Calculated properties

CoLi3O4 in Cmmm, using the Li3IrO4 cell parameters | LAK | maximum local spin moment 1.523 μ_B
C4CrHfSi2 in P3m1, using the HfTaSi2C4 cell parameters | PBEsol | maximum local spin moment 1.717 μ_B
Ca3Fe2O5 in Immm | PBEsol (remark: doubtful: two programs disagree under PBEsol) | maximum local spin moment 2.107 μ_B
CaMnSi2O6 in R-3 | HSE06 | maximum local spin moment 4.498 μ_B
Ni4SnSiO8 in F-43m, at 4 GPa | TM | maximum local spin moment 1.621 μ_B
F6KOs in R-3 | r2SCAN | maximum local spin moment 1.674 μ_B
As2CoO6 in P-31m | TPSSh (remark: not the ground state) | maximum local spin moment 2.725 μ_B; vs experiment: ordered moment = 2.66 μB (for Co, low-temperature neutron powder diffraction)
CrF6Y in R-3 | PBEsol+U | maximum local spin moment 2.878 μ_B
CoNaO2 in P4/nmm | HSE06 (remark: not the ground state) | maximum local spin moment 2.951 μ_B
CuFr2I6Mo in Fm-3m, at a pressure of 0.5 GPa | PBEsol+U (remark: not the ground state) | maximum local spin moment 2.370 μ_B
CHf2N3V2 in P4/mmm | PBEsol (remark: doubtful) | maximum local spin moment 0.536 μ_B
CuMn2MoO6 in R3 | HSE06 (remark: doubtful) | maximum local spin moment 4.354 μ_B
Cl3Cu in C2/m, under uniaxial strain of -1.2% in the [001] direction | EV93 | maximum local spin moment 0.727 μ_B
CaMnO8S2 in C2/m | AM05 | maximum local spin moment 4.123 μ_B
CaMn2As2 in P-3m1 | HISS (remark: not the ground state) | maximum local spin moment 4.637 μ_B
Fe2O7Sb2 in C2/m, using the Fe2As2O7 cell parameters | HSE06 (remark: doubtful: it relaxed to a cell whose proportions differ from the given one's by over 8%) | maximum local spin moment 3.515 μ_B
2H-Se2V in P6_3/mmc | HSE06+D3(BJ) | maximum local spin moment 1.167 μ_B
AlCoIrTa in R3m | HISS | maximum local spin moment 1.854 μ_B
H6MnNa3 in R-3, -1.2% isotropic strain within the (11-20) plane | HSEsol | maximum local spin moment 1.715 μ_B | energy relative to the unstrained structure 0.452 meV/atom | average in-plane normal stress (+ tensile, − compressive) -0.842 GPa
CrSiTe3 in R-3, under uniaxial strain of +2.4% in the [1-100] direction | r2SCAN+rVV10 | maximum local spin moment 3.330 μ_B; vs experiment: unstrained CrSiTe3 (layered rhombohedral, R-3): ordered moment = 2.86 μB (single crystal, for Cr, 2 K, dc magnetization)
K2GaCoO4 in Pm | r2SCAN+rVV10 | maximum local spin moment 1.708 μ_B
wolframite-type MoNiO4 | LDA (remark: not the ground state) | maximum local spin moment 1.474 μ_B; vs experiment: MoNiO4 (C2/m): ordered moment = 1.45 μB (for Ni, 1.5 K, neutron powder diffraction)
Ge3Ni2O8 in C2/m | SOGGA | maximum local spin moment 1.563 μ_B
AgCuF6 in P312 | PBEsol+SOC | maximum local spin moment 0.000 μ_B